DFT results

GW (G0W0 from PBE) gives PZO (P4mm) a theoretical direct gap E$_{g}$,dir of 3.276 eV. HSE06@PBE gives hafnium silicate (I4$_{1}$md) (pressurized to 20 GPa) a theoretical direct gap E$_{g}$,dir of 5.429 eV. HSE06@PBE predicts that Zn2GeSiN4 (P21) (-3% uniaxial strain along [100], other dimensions held) has a theoretical direct gap E$_{g}$,dir of 4.053 eV. HSE06@PBE gives a two-dimensional (2D) nanosheet of Al$_{6}$Se$_{5}$S a theoretical direct gap E$_{g}$,dir of 2.766 eV. GLLB-SC predicts that sodium niobate (Amm2) has a theoretical direct gap E$_{g}$,dir of 5.085 eV. In the lab, NaNbO3 (Pbcm) shows a smallest direct gap of 4.45 eV (295 K, spectroscopic ellipsometry). DFT-HSE06 gives a two-dimensional (2D) nanosheet of SnZnSSe (uniaxially strained in-plane by -1%, normal to a shortest lattice vector) a theoretical direct gap E$_{g}$,dir of 1.104 eV. WC gives YLuAl2O6 (P-3m1) a theoretical direct gap E$_{g}$,dir of 3.863 eV. HSE06+D3(BJ) predicts that HgSiNP (P3m1) (+1.5% uniaxial strain along [11-20], other dimensions held) has a theoretical direct gap E$_{g}$,dir of 0.878 eV.